DFT results

AgReO3 (#216)
functional: DFT-r2SCAN
shear modulus: 84 GPa
Young's modulus: 212 GPa

Zr6CN (#163), (0001)-oriented surface
functional: DFT-r2SCAN
work function: 4.24 eV

ordered Mg0.5Cd0.5O (#166)
functional: DFT-r2SCAN
net moment: 0.00 μB per atom

RbGa2Ge (#139)
functional: r²SCAN+rVV10
bulk modulus: 26 GPa

Zr4Zn2N (#227)
functional: DFT-r2SCAN
density: 7.03 g/cm³
energy above competing phases: 28 meV/atom
cohesive energy: 5.14 eV/atom
states at Fermi level: 0.73 per eV per atom

AuAsS2 (#148)
functional: r²SCAN+rVV10
net moment: 0.00 μB per atom

CuCrO4 (#74)
functional: r²SCAN+U
energy of formation: -1.32 eV per atom

PrScS3 (#62)
functional: DFT-r2SCAN
remark: 4f levels left out
calculated band gap: 2.20 eV

Cd6HfO8 (#225)
functional: DFT-r2SCAN
volume: 13.8 Å³ per atom

spinel MnCr2O4
functional: r²SCAN+U
volume: 10.8 Å³ per atom
lab value: volume 10.72 Å³/atom (diffraction)

CsSrMnCrN4 (#57)
functional: DFT-r2SCAN
surface energy of the lowest termination of the easiest face: 0.13 J/m²
work function of the lowest termination of the easiest face: 0.81 eV

KLa4In2N3 (P21/m)
functional: DFT-r2SCAN
volume: 25.0 Å³ per atom

ReSiB (#107), (105)-oriented surface
functional: DFT-r2SCAN
surface energy: 2.58 J/m²

Ca2Al2O5 (#55), (010)-oriented surface
functional: DFT-r2SCAN
ionization potential: 5.03 eV

Li7TlAg32F40 (#75), (101)-oriented surface
functional: DFT-r2SCAN
remark: may be polar
surface energy: 0.50 J/m²

OsSbS (#43), spin-restricted
functional: r²SCAN+rVV10
calculated band gap: 0.91 eV
lab value: OsSbS (P21/c): band gap 1.2 eV (powder, 300 K, handbook value)

Li2HgGeTe4 (#121), Cu at an interstitial site
functional: r²SCAN+rVV10
remark: with one Li atom pushed out of its site
volume that one added Cu atom takes up: 3.6 Å³

ScIn2GaN4 (#31)
functional: G0W0 from r²SCAN (with r²SCAN's spin-orbit coupling added)
calculated least direct gap by G0W0 with spin-orbit coupling: 2.70 eV
calculated excess of the least direct gap over the band gap by G0W0 with spin-orbit coupling: 0.02 eV

Mg2Ni3Pt (#166)
functional: DFT-r2SCAN
volume: 13.8 Å³ per atom

GdAl23Si6O48 (#6)
functional: PBE0
remark: the magnetic order is undecided
net moment: 0.09 μB per atom

Ti9Ge2N8 (#194)
functional: DFT-r2SCAN
volume: 10.6 Å³ per atom

CaUZr22O24N16 (#6)
functional: r²SCANh
volume: 14.4 Å³ per atom

In11CrW12O48 (#69)
functional: r²SCAN+U
density: 8.25 g/cm³
energy above competing phases: 3 meV/atom

Sc2Ge2S5 (P-3m1)
functional: r²SCAN+rVV10
calculated band gap: 1.03 eV

Li9Ti20N30 (#5)
functional: DFT-r2SCAN
bulk modulus: 191 GPa

KPb2Cl5 (#14)
functional: an optimally tuned hybrid (PBE-based)
tuned share of exact exchange at short range: 38.8 %
spread of the Wannier function that it's tuned on: 1.83 Å²

CaBiO(CO3)F (C2/m)
functional: DFT-r2SCAN
net moment: 0.00 μB per atom

Ba11Ti8O26(O2) (#47)
functional: r²SCAN+U+rVV10
energy of formation: -3.27 eV per atom

CuMg32V7O40 (#83)
functional: r²SCAN+U
volume: 9.5 Å³ per atom

K2Ca2YCu4Sn4 (#166)
functional: r²SCAN+rVV10
energy of formation: -0.37 eV per atom

Ba3Bi2O6 (I4/mmm)
functional: DFT-r2SCAN
bulk modulus: 78 GPa

CuAl2PN4 (#31), (120)-oriented surface
functional: DFT-r2SCAN
surface energy: 2.05 J/m²